Calculated properties

compound & space group & case & theory & remark & result & experiment \\
\hline
PtNiGeSi & Pmn2$_{1}$, #31 & +3% strain applied along the [010] axis & PET-OMat-S (machine-learned potential) & - & ΔE vs. the undeformed cell 3.019 meV per atom; uniaxial stress (tension positive) 2.320 GPa & - \\
Ni$_{3}$Sn$_{2}$Sb$_{2}$ & C2/m, #12 & -1.5% strain applied along the [001] axis & DFT-r2SCAN & - & calculated bandgap 0.00 eV & - \\
Ga$_{3}$TeS$_{2}$ & - & sheet, +0.75% in-plane uniaxial strain perpendicular to the shortest lattice vector & DFT-PBE & - & calculated min. direct gap 1.613 eV & - \\
BaSrRu$_{2}$O$_{6}$ & Imm2, #44 & - & DFT (LDA) & without LO-TO splitting & maximum zone-center phonon frequency (no LO-TO splitting) 673 cm^-1 & - \\
InBP2 & R3m & -2.4% biaxial strain in the (0001) plane & PET-MAD-S 1.6 (machine-learned potential) & - & ΔE vs. the undeformed cell 9.990 meV per atom; mean in-plane normal stress in the tension-positive convention -3.597 GPa & - \\
Ta$_{2}$VN$_{3}$ & P$\bar{6}$2m, #189 & - & MACE-MPA-0 (machine-learned potential) & - & C44 97.16 GPa; isotropic Poisson ratio (VRH) 0.445 & - \\
In3GaN4 & Pm & +3% shear strain between [001] and [010] & DFT-PBEsol & - & ΔE vs. the undeformed cell 2.466 meV per atom; shearing stress (τ) 1.824 GPa & - \\
ZnSnO$_{2}$ & - & sheet & DFT-PBE & - & mean NN distance 2.044 Å; height difference Δz between the highest and lowest atoms 2.677 Å; cell parameter a 3.871 Å; unit-cell parameter b 7.699 Å; average distance from the Zn site to its 4 nearest neighbors 2.018 Å & - \\
In$_{2}$AlP$_{3}$ & P3m1, #156 & - & GW (G₀W₀@PBE) & - & calculated min. direct gap 1.777 eV & - \\
FeCuMn$_{4}$O$_{8}$ & F$\bar{4}$3m, #216 & - & MS2 & not the ground state & calculated bandgap 0.00 eV & - \\
Cd$_{3}$Zn$_{2}$S$_{3}$Se$_{2}$ & Cm, #8 & +2.25% strain applied along the [001] axis & DFT-PBEsol & - & calculated bandgap 0.87 eV & - \\
hexagonal YAlO$_{3}$ & P6$_{3}$/mmc, #194 & +4.5% equibiaxial strain in (11$\bar{2}$0) & vdW-DF-C09 & - & V/N 12.4 A^3/atom & unstrained YAlO3 (P63/mmc): volume = 12.34 Å³/atom (diffraction) \\
BaLaBi$_{2}$Sb$_{2}$ & Cm, #8 & - & PET-OMAD-S (machine-learned potential) & - & Voigt–Reuss–Hill shear modulus 17.51 GPa; E$_{VRH}$ 45.48 GPa & - \\
ZrMoN2 & P-3m1 & - & DFT-PBEsol & - & cell parameter a 2.933 Å; c 5.797 Å; volumetric mass density 8.274 g/cm³; mean NN distance 2.204 Å; distance from nitrogen to the closest atom in its first coordination shell 2.179 Å; maximum first-shell N–neighbour separation r$_{max}$ 2.280 Å & - \\
MgZnO$_{2}$ & Cm, #8 & +1.5% strain applied along the [010] axis & BLYP & - & average electron effective mass 0.27 mₑ & - \\
hcp Pd & P63/mmc & +4.5% shear strain between [1-100] and [0001] & DFT-r2SCAN & - & minimum optical phonon frequency ω$_{min}$ at the Γ point (imaginary modes negative) 57.74 cm^-1 & - \\
La2CoIn5Ga5 & I-4m2 & +1% biaxial strain in the (100) plane & DFT-r2SCAN & - & V/N 23.2 A^3/atom & - \\
AlB$_{5}$N$_{4}$P$_{2}$ & P3m1, #156 & under an applied pressure of 1.5 GPa & rev-vdW-DF2 & - & cell parameter a 2.827 Å; c 18.30 Å; volumetric mass density 2.610 g/cm³; mean NN distance 1.684 Å; distance from phosphorus to the closest atom in its first coordination shell 1.752 Å; maximum first-shell P–neighbour separation r$_{max}$ 1.762 Å & - \\
α-GeTe & R3m & +1% biaxial strain in the (0001) plane & DFT-PBE & without LO-TO splitting & maximum zone-center phonon frequency (no LO-TO splitting) 137 cm^-1 & unstrained GeTe (rhombohedral, R3m): highest zone-centre phonon = 123 cm⁻¹ (A1 mode, Raman) \\
Sn$_{2}$SSe & P2$_{1}$/c, #14 & - & PET-OMat-S (machine-learned potential) & doubtful: it includes the strain energy of another functional's geometry & ΔE$_{f}$ -0.44 eV per atom & - \\
TaNbAl$_{10}$ & P312, #149 & ε$_{biax}$ = +2.25% in the (0001) plane, all other strains zero & rev-vdW-DF2 & doubtful & electronic density of states near the Fermi level (within about 0.4 eV) 0.483 states/eV per atom & - \\
La2TiBiO6 & R3 & - & PBE+U & doubtful & direction-averaged hole mass m$_{h}$ (harmonic mean) 4.342 mₑ & - \\
Na$_{2}$Ba$_{2}$H$_{3}$F$_{3}$ & P$\bar{4}$m2, #115 & under an applied pressure of 3 GPa & GW (G₀W₀@PBE) & - & calculated min. direct gap 5.871 eV & - \\
PbVAlO4 & Cmce & - & PBE+U & - & maximum atom-resolved spin moment 1.890 Bohr magnetons & - \\
SnCO$_{4}$ & Cc, #9 & - & HSE06@PBE & - & calculated min. direct gap 3.471 eV & - \\
CdAlS$_{2}$Cl & P2/m, #10 & under an applied pressure of 4.5 GPa & HSE06@PBE & - & calculated min. direct gap 2.732 eV & - \\
W$_{3}$GeSi$_{5}$ & Imm2, #44 & +1.6% equibiaxial strain in (001) & WC & doubtful & electronic density of states near the Fermi level (within about 0.2 eV) 0.102 states/eV per atom & - \\
tetragonal BaTiO$_{3}$ & - & +1% strain applied along the [001] axis & GW (G₀W₀@PBEsol) & - & calculated bandgap 3.44 eV & unstrained BaTiO3 (P4mm): band gap = 3.25 eV \\
InGaAlN3 & Cm & +2.4% biaxial strain in the (010) plane, other dimensions held & DFT-PBE & - & direction-averaged hole mass m$_{h}$ (harmonic mean) 0.381 mₑ; ΔE vs. the undeformed cell 16.24 meV per atom; mean in-plane normal stress in the tension-positive convention 8.274 GPa & - \\
cubic InN & - & - & optB86b-vdW & - & calculated bandgap 0.00 eV & band gap = 0.61 eV (zincblende, direct) \\
BaSr3F8 & Pm-3m & - & PET-MAD-S 1.6 (machine-learned potential) & - & minimum optical phonon frequency ω$_{min}$ at the Γ point (imaginary modes negative) 111.7 cm^-1 & - \\
LaSc$_{2}$S$_{4}$I & P4/mmm, #123 & - & DFT (LDA) & - & direction-averaged hole mass m$_{h}$ (harmonic mean) 0.527 mₑ; Voigt–Reuss–Hill shear modulus 14.82 GPa; E$_{VRH}$ 41.04 GPa; C11 94.87 GPa; C12 63.11 GPa & - \\